DFT results

Within r²SCAN+D3, the strontium gallium sulfide SrGa2S4 (Fddd) is found to have a lattice constant a of 12.198 Å, a lattice constant b of 20.478 Å and a lattice constant c of 20.806 Å. When it is measured, a = 12.222, b = 20.501, c = 20.843 Å (orthorhombic layered, single crystal, 293 K, Fddd setting, single-crystal XRD, on the paper's own axes).